Crystal & Space group & System & Functional & Remark & Result & experiment \\
\hline
W$_2$MoN$_3$ & Amm2, no. 38 & (010) in-plane biaxial strain of +3% & MACE-MPA-0 (machine-learned potential) & - & elastic strain energy 43.32 meV per atom; mean in-plane normal stress in the tension-positive convention 22.26 GPa & - \\
PbSnH8 & Amm2 & - & LDA & doubtful: it relaxed to a cell whose proportions differ from the given one's by over 8% & volume 10.3 Å³ per atom & - \\
Ti$_2$CO$_2$ & I-4m2, no. 119 & +2% uniaxial deformation along [100] & PBEsol & - & elastic strain energy 2.684 meV per atom; uniaxial stress (+ tensile, − compressive) 3.308 GPa & - \\
ordered Mg$_{0.75}$Zn$_{0.25}$O & Pm-3m, no. 221 & -3% uniaxial deformation along [111] & PBE & doubtful & hole effective mass m$_h$* harmonically averaged over directions 0.965 m₀ & - \\
NbWS2Se2 & - & sheet, +0.75% biaxial strain in its plane & PBEsol & - & average nearest-neighbor distance 2.455 Å; vertical height h between the lowest and highest atoms 3.226 Å; shortest center-to-vertex distance in the W coordination polyhedron 2.400 Å; longest W bond length in the first coordination shell 2.545 Å & - \\
PrCrRe$_3$Si$_2$ & Pnnm, no. 58 & - & PBE & - & lattice constant a 7.131 Å; b-axis length 15.69 Å; cell parameter along the c axis 4.162 Å & - \\
anatase-type zirconia & - & - & PBE & - & theoretical minimum vertical band gap 4.207 eV & ZrO2 (monoclinic, P21/c): smallest direct gap = 5.3 eV (electron energy loss spectroscopy) \\
FeNiBP & Pm & at 4 GPa & LDA & - & volume 9.1 Å³ per atom & - \\
Sr$_2$HfTiO$_6$ & Pmm2, no. 25 & - & SCAN & - & electron effective mass 1.33 m₀ & - \\
InGaScSb$_3$ & I4mm, no. 107 & - & MACE-MPA-0 (machine-learned potential) & - & heat of formation -0.26 eV per atom & - \\
Mn$_2$IrPd & P4/mmm, no. 123 & - & optB86b-vdW & doubtful & DOS near E$_F$ (about ±0.4 eV) 1.018 states/eV per atom & - \\
cadmium telluride (CdTe) & P6$_2$22, no. 180 & - & PBEsol & - & bulk elastic modulus 47 GPa & CdTe (zincblende, F-43m): bulk modulus = 42 GPa \\
Ni$_3$Os & I4/mmm, no. 139 & in the Ni$_3$Fe lattice & PBE & - & DOS near E$_F$ (about ±0.2 eV) 1.265 states/eV per atom; mean Fermi velocity ⟨v$_F$⟩ 2.329 10⁵ m/s; largest atomic spin magnetic moment 0.000 μB & - \\
In7BP6As2 & Pm & - & MACE-MPA-0+D3(BJ) (machine-learned potential) & - & bulk elastic modulus 71 GPa & - \\
ordered Mn$_3$Sn$_{0.5}$Ge$_{0.5}$ & P4/mmm, no. 123 & +0.5% uniaxial deformation along [100] & PBE & not the ground state & total magnetic moment per atom 1.60 Bohr magnetons per atom & - \\
Li6CdCl8 & Fm-3m & - & MACE-MPA-0 (machine-learned potential) & - & volume 19.1 Å³ per atom & - \\
Ti$_4$NbN$_5$ & C2/m, no. 12 & - & WC & doubtful: it includes the strain energy of another functional's geometry & heat of formation -1.79 eV per atom & - \\
MnTe & Cmcm & - & HSEsol & - & largest atomic spin magnetic moment 4.286 μB & MnTe (NiAs type, P63/mmc): ordered moment = 5 μB (for Mn) \\
TaCrMo$_2$N$_4$ & P-6m2, no. 187 & - & r2SCAN & - & DOS near E$_F$ (about ±0.2 eV) 0.482 states/eV per atom & - \\
wurtzite GaAs & P63mc & - & r2SCAN & - & volume 22.7 Å³ per atom & GaAs (F-43m): volume = 22.59 Å³/atom (diffraction) \\
Ga$_4$Al$_4$P$_7$As & P3m1, no. 156 & +0.5% uniaxial deformation along [0001] & GFN1-xTB (tight binding) & - & volume 22.1 Å³ per atom & - \\
BaCaRu$_2$O$_6$ & I-42m, no. 121 & in the SrCaRu$_2$O$_6$ lattice & PBEsol & - & total magnetic moment per atom 0.35 Bohr magnetons per atom & - \\
NiAs-type TiAs & P63/mmc & - & PBE & - & volume 17.8 Å³ per atom & - \\
GaAl2B3N6 & P3m1 & +4.5% shear strain between [11-20] and [1-100] & GW (G0W0@PBE) & - & theoretical band gap E$_g$ 4.70 eV & - \\